We ran PBE0@PBE on CaF2 in Fm-3m (at 2.5 GPa) and found that its computed band gap is 10.5 eV. Measurements on CaF2 (Fm-3m) at ambient pressure find a band gap of 12.0 eV (approximate value).

We ran LDA on MnCu intermetallic in R$\bar{3}$m (remark: doubtful) and found that its computed band gap is 0.0 eV.

When Ba$_2$ZrTiO$_6$ (barium zirconium titanium oxide) in P4mm (-3.6% biaxial (001) strain at constant perpendicular cell length) is calculated with PBE, the computed band gap is 2.0 eV. In experiments on unstrained Ba2ZrTiO6 (alloy, Pm-3m), the band gap is 3.3 eV (diffuse reflectance).

We ran PBE on BaNi$_2$PAs in P4mm (-0.8% strain applied along the [110] axis) and found that its computed band gap is 0.0 eV.

When In$_2$AlP$_2$As in P3m1 is calculated with GW (G₀W₀@PBE), the computed band gap is 0.9 eV.

When a two-dimensional (2D) nanosheet of NaSbSeTe (uniaxial strain ε$_{xx}$ = +2.4%, x ∥ shortest lattice vector) is calculated with rev-vdW-DF2, the computed band gap is 0.5 eV.

We ran HSE06@PBE on KNbO$_3$ (potassium niobium oxide) in P4mm (under biaxial strain of -0.8% in the (001) plane) and found that its computed band gap is 3.5 eV.

We ran LDA on Ni$_6$GeSi in P4/mmm (under biaxial strain of -2% in the (001) plane) and found that its computed band gap is 0.0 eV.

We ran HSE06@PBE on zinc-blende cadmium(II) sulfide (-2% strain applied along the [001] axis) and found that its computed band gap is 2.0 eV. Experimentally, unstrained CdS (sphalerite, F-43m) has a band gap of 2.42 eV (298 K).

We ran r2SCAN0 on GeSSe in C2 and found that its computed band gap is 3.5 eV.

We ran PBE+D3(BJ) on Ga$_3$P$_2$As in P3m1 and found that its computed band gap is 1.1 eV.

We ran HSE06@PBE on CdBe$_3$Te$_4$ (cadmium beryllium telluride) in P$\bar{4}$3m and found that its computed band gap is 2.5 eV.

When Ru$_4$GeSi$_3$ in R3 is calculated with GW (G₀W₀@PBE), the computed band gap is 0.4 eV.

We ran PBEsol on monoclinic AlNbO4 in C2/m (-0.5% uniaxial strain along [001]) and found that its computed band gap is 3.6 eV.

We ran LDA on PbGeSe2 in P4/mmm (on the lattice of CdPbSe2) and found that its computed band gap is 0.0 eV.

When VTaSe4 in Cmmm (+1.5% uniaxial strain along [001]) is calculated with optB88-vdW, the computed band gap is 0.0 eV.

We ran GW (G₀W₀@PBE) on wurtzite GaN in P63mc and found that its computed band gap is 2.6 eV. In experiments on it, the band gap is 3.42 eV (wurtzite).

We ran PBE on AuAgSn$_2$ intermetallic in P3m1 and found that its computed band gap is 0.0 eV.

When spinel MgRh$_2$O$_4$ (under biaxial strain of +1% in the (111) plane) is calculated with PBEsol, the computed band gap is 1.0 eV.

When alpha-germanium is calculated with HSE06, the computed band gap is 0.8 eV.

When Cd$_5$S$_4$Se in R3m (under biaxial strain of -0.8% in the (10$\bar{1}$0) plane) is calculated with PBEsol, the computed band gap is 0.6 eV.

When A-type yttrium(III) oxide in P$\bar{3}$m1 (under biaxial strain of +1% in the (10$\bar{1}$0) plane) is calculated with HSE06@PBE, the computed band gap is 6.0 eV. Measurements on unstrained Y2O3 (cubic, Ia-3) find a band gap of 5.6 eV.

We ran PBE on GaTaSe$_4$ (gallium tantalum selenide) in P2/m and found that its computed band gap is 0.0 eV.

When CdCl$_2$ (cadmium(II) chloride) in R$\bar{3}$m (+4.5% shear deformation between [0001] and [1$\bar{1}$00]) is calculated with HSE06@PBE, the computed band gap is 4.6 eV. Experimentally, unstrained CdCl2 (R-3m) has a band gap of 6.4 eV (single crystal, near-normal-incidence reflectance).

When alpha-Zr in P63/mmc (-3% biaxial strain in the (10-10) plane) is calculated with PW91+SOC, the computed band gap is 0.0 eV. When unstrained Zr (hexagonal, P63/mmc) is measured, the band gap is 0 eV (a metal, no gap).

When GaAlAsSb in R3m (under an applied pressure of 1 GPa) is calculated with PBE0@PBE, the computed band gap is 1.5 eV.

When GeS in R3m is calculated with PBEsol0 (remark: doubtful: the step to a band edge, which was taken from another method's bands, may not hold here), the computed band gap is 0.8 eV. Experiment gives GeS (Pnma) a band gap of 1.8 eV (300 K).

When Au$_4$MgGe (gold magnesium germanide) in P$\bar{6}$m2 is calculated with PBE, the computed band gap is 0.0 eV.

We ran vdW-DF-cx on GaBNAs in P-6m2 and found that its computed band gap is 0.8 eV.

We ran LDA on LaGe$_3$ (lanthanum germanide) in Pm$\bar{3}$m and found that its computed band gap is 0.0 eV.

When cubic potassium tantalum oxide is calculated with GW (G₀W₀@PBE), the computed band gap is 3.4 eV. In the lab, KTaO3 (Pm-3m) shows a band gap of 3.5 eV (n-type).

When Zn$_2$HgSeTe$_2$ in I$\bar{4}$m2 (lattice parameters set to Cd$_2$HgSeTe$_2$ values) is calculated with PBEsol+D3, the computed band gap is 0.0 eV.